Calculated properties

crystal & symmetry & case & observed & method & result \\
\hline
Ba$_2$As$_7$Br & P2$_1$/m & (0 0 1) face & - & DFT-r2SCAN & VBM depth below vacuum 4.21 eV \\
Sn$_7$HgPt$_4$ & P$\bar{4}$3m & - & - & BEEF-vdW & formation enthalpy -0.34 eV/atom \\
GeSi$_2$ & Imma & - & - & DFT-r2SCAN & ΔE vs. competing phases 7 meV atom⁻¹ \\
HgMo$_6$ & P4/nmm & - & - & DFT-r2SCAN & volume 16.5 Å³/atom \\
V$_4$TlSe$_6$S$_2$ & Cm & - & - & DFT-r2SCAN & volume 24.8 Å³/atom \\
HfMnMgO$_4$ & P4$_1$22 & (0 0 1) face & - & r2SCAN+U & surface energy γ 1.35 J/m^2 \\
Cs6Na3Cl2 & P4/mbm & - & - & r2SCAN+rVV10 & formation enthalpy -0.76 eV/atom \\
RhPO$_4$ & Pnma & (1 0 1) face & - & DFT-r2SCAN & surface energy γ 0.94 J/m^2 \\
Sr4TcO6 & R-3c & (11-20) surface, slab: large & - & the study of adsorption in HSE06 (starting from r2SCAN's structures) & HSE06 adsorption energy of H 0.09 eV \\
Cd$_2$HgCs$_2$Te$_4$ & Ibam & (0 1 1) face & - & r2SCAN+rVV10 & surface energy γ 0.32 J/m^2 \\
TiTh$_2$O$_6$ & C2/c & O-site vacancy & - & r2SCAN, against HSE06's band edges & energy separation between the deepest defect level and the nearest band edge 1.56 eV \\
Ag$_{10}$Te & I4/mmm & - & - & r2SCAN+rVV10 & crystal density 9.71 g/cm^3; ΔE vs. competing phases 38 meV atom⁻¹; energy of cohesion 3.09 eV/atom; N(E$_F$) 0.26 per eV per atom \\
ThBePO$_4$N & P2$_1$/c & - & - & DFT-r2SCAN & volume 11.5 Å³/atom \\
Ir$_5$Si$_4$ & P$\bar{3}$m1 & - & - & DFT-r2SCAN & formation enthalpy -0.54 eV/atom \\
Sn$_3$AgTe$_4$ & Pm$\bar{3}$m & - & - & DFT-r2SCAN & volume 30.1 Å³/atom \\
Ni$_2$LaP$_2$ & I4/mmm & - & - & DFT-r2SCAN & bulk elastic modulus 101 GPa \\
In$_3$Mg$_{20}$Ba$_6$ & R$\bar{3}$m & pair: In Mg & - & a learned potential, in random cells that it relaxed and DFT didn't & MLFF-predicted energy of ordering for MLFF-relaxed structures not relaxed in DFT 15 meV atom⁻¹ \\
TcMo$_7$Zn$_{23}$CuN$_{32}$ & Cm & - & - & r2SCANh & volume 12.0 Å³/atom \\
Bi$_2$PbS$_4$ & R$\bar{3}$m & - & - & HSE06 with spin-orbit coupling & minimum direct gap minus fundamental gap from HSE06 with spin-orbit coupling 0.00 eV; decrease in the HSE06 bandgap on including SOC 0.63 eV \\
Al$_3$SbP$_2$ & I$\bar{4}$m2 & - & - & r2SCAN+rVV10 & volume 23.0 Å³/atom \\
GaSe & P-3m1 & element: Ga & - & r2SCAN, with a core hole & average Ga 2p3/2 binding energy (core-hole method) 1117.26 eV; range of Ga 2p3/2 core-level binding energies across sites 0.00 eV \\
cadmium sulfate & Cmcm, #63 & - & CdSO4 (Pmn21): volume = 12.12 Å³/atom (diffraction) & DFT-HSE06 & volume 13.4 Å³/atom \\
Ag$_2$BeO$_4$ & #129 & - & - & DD-r2SCANH with spin-orbit coupling & E$_g$^dir − E$_g$ (DD-r2SCANH) 0.17 eV \\
NiY$_2$Ge$_3$ & Fddd & - & - & DFT-r2SCAN & magnetic moment 0.00 μB per atom \\